Simulation summary

Q: What does HSE06, with the vacuum from r2SCAN give for a (110)-oriented zinc-blende gallium monophosphide surface?
A: The electron affinity (EA) from the HSE06 hybrid functional is 3.47 eV and the HSE06 ionization potential is 5.75 eV.
Experimentally, the (110) surface of GaP (F-43m) has an electron affinity of 3.74 eV ((110) face, photoemission ionisation energy less the band gap) and an ionisation energy of 5.98 eV (single crystal, (110) face, 1x1 surface).